Computed values

| Crystal | Space group | Theory | Remark | Result | experiment |
|---|---|---|---|---|---|
| roaldite (tetrairon nitride) | - | r2SCAN+rVV10 | - | Fe spin moment 3.12 Bohr magnetons | ordered moment = 2 μB (for Fe, face-centre site) |
| half-Heusler TiPtSn | F-43m | optB88-vdW | - | atomic volume 20.1 Å³ per atom | volume = 19.48 Å³/atom (diffraction) |
| α-silver orthovanadate | - | PBE0 | - | calculated smallest direct band-gap energy E_g,dir 3.37 eV | - |
| cubic silicon tetraiodide | Pa3̄ | optB88-vdW | - | cell length a 11.864 Å | a = 12.01 Å (cubic) |
| zinc-blende gallium arsenide | - | SCAN | - | ν_TO(Γ) 267 cm-1 | zone-centre TO phonon = 269 cm⁻¹ (zincblende, 300 K, high-resistivity, oscillator fit to infrared data) |
| NASICON-type O₁₂P₃RbTi₂ | - | HSE | - | atomic volume 13.1 Å³ per atom | volume = 12.97 Å³/atom (295 K, diffraction) |
| rock-salt EuTe | Fm-3m | GGA-PBEsol | - | formation energy per atom -1.69 eV atom⁻¹ | formation enthalpy = -389.9 kJ/mol |
| diaoyudaoite (sodium beta-alumina) | - | vdW-DF-cx | - | formation energy per atom -3.08 eV atom⁻¹ | - |
| cubic copper(I) fluoride | F4̄3m | rev-vdW-DF2 | - | calculated bandgap 0.00 eV | - |
| CsTmZnTe3 | Cmcm | optB88-vdW | - | atomic volume 35.4 Å³ per atom | volume = 34.86 Å³/atom (153 K, diffraction) |
| hexagonal Al₃CeNi₂ | P6/mmm | r2SCAN+D3 | in its own antiferromagnetic order | total magnetic moment per atom 0.00 μB per atom | - |
| bertrandite (Be₄H₂O₉Si₂) | - | HSE06+D3 | - | incompressibility 75 GPa | bulk modulus = 70 GPa (bertrandite, single crystal, isothermal, static compression) |